Simulation summary

With HSE06, we obtain for molybdenum(VI) oxide [C2] a calculated band gap of 3.48 eV. In experiments on MoO3 (orthorhombic alpha-MoO3, Pnma), the band gap is 3.2 eV.